DFT results

HSE06@PBE gives Ga2TeSe in P3m1 (+0.8% biaxial strain in the (0001) plane) a computed minimum direct energy gap of 0.788 eV. In experiments on GaTe0.5Se0.5 (alloy, monoclinic, C2/m), the band gap is 1.8 eV (nanostructure, photoluminescence).
DFT-PBEsol gives Li2TaNbO6 in R3 (at 3 GPa) a lattice parameter a of 5.162 angstrom, a unit-cell edge length c of 13.90 angstrom, a theoretical density of 5.959 g/cm^3, a mean distance to the closest neighbouring atom of 1.935 angstrom, a min. Ta–1NN distance of 1.902 angstrom and a longest Ta bond length in the first coordination shell of 2.086 angstrom.
DFT (LDA) predicts that a two-dimensional crystal of SnPtHf₂S₈ has an electron affinity χ of 5.57 eV.
DFT-PBE predicts that a two-dimensional crystal of Sb₂SeTe₂ has a computed minimum direct energy gap of 0.924 eV.
EAM (force field) gives Al₂CuNi in P2/m, #10 (-1% biaxial strain in the (001) plane) (remark: doubtful: it relaxed to a cell whose proportions differ from the given one's by over 8%) a V/N of 14.0 Å³ per atom.
GFN1-xTB (tight binding) predicts that GeSi₅C₆ in P3m1, #156 (+1.5% uniaxial strain along [11-20]) has a mh* (harmonic average over directions) of 0.911 m0, an energy difference ΔE with respect to the unstrained lattice of 2.687 meV/atom and an applied uniaxial stress (σ > 0 for tension) of 5.002 GPa.
DFT-PBE predicts that HfZrN2 in P-6m2 has a ΔHf of -1.69 eV per atom.
PET-OMAD-S (machine-learned potential) gives InAl2AsSb2 in P3m1 a bulk modulus of 50 GPa.
DFT-PBEsol gives Pt3Al in Pm-3m a V/N of 14.5 Å³ per atom.
PET-MAD-S 1.6 (machine-learned potential) gives In₂CuAgSe₂S₂ in P4̄, #81 (-0.8% biaxial strain in the (100) plane) an energy difference ΔE with respect to the unstrained lattice of 0.354 meV/atom and a half-trace of the in-plane stress tensor (compression negative) of -0.333 GPa.
DFT-PBE gives PdYGe in F4̄3m, #216 a theoretical density of 6.696 g/cm^3, a mean distance to the closest neighbouring atom of 2.784 angstrom, a lattice parameter a of 6.430 angstrom and a mean bond length between the Ge site and its 4 nearest neighbours of 2.784 angstrom.
optB88-vdW predicts that Ca3La3Sn2 in Pmmm has a bulk modulus of 35 GPa.
r²SCAN+rVV10 gives Nb3Ti2Si3 in P63/mcm a DOS within ~0.4 eV of EF of 0.838 states/eV per atom.
PET-OMat-S (machine-learned potential) predicts that LuRh₂Mn in Fm3̄m, #225 (remark: without LO-TO splitting) has an ω_max(Γ) of 179 cm⁻¹.
DFT-r2SCAN predicts that 3C-SiC in F-43m has a theoretical density of 3.224 g/cm^3, a mean distance to the closest neighbouring atom of 1.886 angstrom, a lattice parameter a of 4.355 angstrom and a shortest Si nearest-neighbor distance of 1.886 angstrom. In the lab, it shows a density of 3.2 g/cm³ (3C, 300 K) and a = 4.36 Å (β (cubic)).
DFT-PBEsol gives CoPd in Fd-3m a DOS within ~0.4 eV of EF of 1.216 states/eV per atom, a spin polarisation of the electronic states near the Fermi level of -72.20 % and a maximum site-projected spin moment of 1.978 Bohr magnetons. In the lab, CoPd (phase not stated) shows an ordered moment of 2 μB (for Co, neutron diffraction).
optB86b-vdW predicts that ZnCoOTe in R3m, #160 (-0.5% biaxial strain in the (0001) plane) has a DOS within ~0.2 eV of EF of 0.513 states/eV per atom and an average band velocity magnitude at EF of 2.293 10⁵ m/s.
HSEsol predicts that AlIn₅N₆ in R3, #146 has a computed minimum direct energy gap of 1.130 eV.
DFT-r2SCAN gives SbNbP2Cl2 in P-6m2 a DOS within ~0.2 eV of EF of 0.448 states/eV per atom.
rigid-ion Morse (force field) gives zinc monoxide (ZnO) in P6₃/mmc, #194 (remark: doubtful: it includes the strain energy of another functional's geometry) an energy difference ΔE with respect to the wurtzite phase of 344.9 meV/atom.
LDA (VWN) predicts that TiZr₂HfSi₈ in Cm, #8 has a DOS within ~0.4 eV of EF of 0.267 states/eV per atom.
SevenNet-0 (machine-learned potential) gives ZnMg₃O₄ in Pm3̄m, #221 (+0.75% shear strain between [001] and [110]) an energy difference ΔE with respect to the unstrained lattice of 0.164 meV/atom and a shear stress of 0.717 GPa.
DFT-PBEsol predicts that cubic spinel cadmium dichromium tetraoxide has a ΔHf of -1.74 eV per atom.
DFT-r2SCAN gives Mg₆SeTe₅ in Cmmm, #65 (+2.4% biaxial strain in the (001) plane) a lattice parameter a of 6.013 angstrom, a lattice parameter b of 18.07 angstrom, a unit-cell edge length c of 5.792 angstrom, a theoretical density of 4.553 g/cm^3, a mean distance to the closest neighbouring atom of 2.851 angstrom and a min. Te–1NN distance of 2.896 angstrom.